First-principles data

With r²SCAN+D3(BJ), we obtain for a free-standing 2D crystal of Br₆Cu₂Mo in R3̄, #148 (1L) a work function of 5.99 eV.

Calculations on Al₂As₅Ga₄P in R3, #146 with evGW0@r²SCAN yield a computed widest gap near the Fermi level of 1.762 eV and a computed gap between filled and empty levels of 1.762 eV.

Calculations on CsRb2MgBr5 in Immm with DFT (r2SCAN) yield a computed widest gap near the Fermi level of 4.486 eV and a computed gap between filled and empty levels of 4.486 eV.

With DFT (r2SCAN), we obtain for Br₆Li₂Pd in P3̄1m, #162 (remark: doubtful) a mean electron effective mass of 2.45 electron masses.

Calculations on a N_O center (5-fold site) in güggenite (Cu₂MgO₃) (with 8.33% nitrogen) with DFT (LDA) yield a density of states within about 0.4 eV of the Fermi level of 0.336 states/eV per atom.

Calculations on NbSiZr in Pnma, #62 with DFT-PBEsol yield a volume of 17.6 Å³ per atom.

Calculations on a free-standing 2D crystal of MoS₆SnW with DFT (r2SCAN) yield an electron affinity of 5.48 eV.

With r²SCAN+rVV10, we obtain for a neutral V_Co center in CoCu₄Ni₃ in P4mm, #99 (simulation box of 32 atoms) a density of states within about 0.4 eV of the Fermi level of 0.733 states/eV per atom, a spin polarisation near the Fermi level of -57.94 %, a net spin moment of the cell of 13.01 μB and a largest spin moment on one atom of 2.091 μB.

Calculations on the (11-20) surface of NaGaSi in P63/mmc (8.2 Å film) with DFT (r2SCAN) yield a surface energy of 0.93 J/m².

With DFT (r2SCAN), we obtain for Ir substituting for Te in alpha-TeO2 in P41212 (1 in 8) a computed widest gap near the Fermi level of 1.486 eV. Measurements on undoped TeO2 (P43212) find a band gap of 3.69 eV (powder, 295 K, diffuse reflectance).

With r²SCAN+SOC, we obtain for ordered Sc₃Ga₀.₂₅Al₀.₇₅ in P4/mmm, #123 a density of states within about 0.4 eV of the Fermi level of 1.294 states/eV per atom.

With rev-vdW-DF2, we obtain for CHf₂Sb(112̄0) surface in P6₃/mmc, #194 (film 6.8 angstroms in thickness) a density of states within about 0.2 eV of the Fermi level of 0.505 states/eV per atom.